Computed values

Ba2CaMoO6 in C2/m, monoclinic by DFT-r2SCAN => calculated widest gap near the Fermi level 2.577 eV, calculated gap between filled and empty levels 2.577 eV
ilmenite-type LiNbO3 in R-3, Se substituting for Nb, 1 in 8 by DFT-PBEsol => calculated widest gap near the Fermi level 2.287 eV, calculated gap between filled and empty levels 0.268 eV; vs experiment: undoped LiNbO3 (R3c): band gap 4.09 eV (UV absorption edge)